Calculated properties

| Formula | Symmetry | System | Theory | Cell volume per atom [Å^3/atom] | observed |
|---|---|---|---|---|---|
| bcc Fe | Im-3m | -1.2% uniaxial strain along [001] | GGA-PBEsol | 10.8 | unstrained Fe (Im-3m): volume = 11.78 Å³/atom (298 K, diffraction) |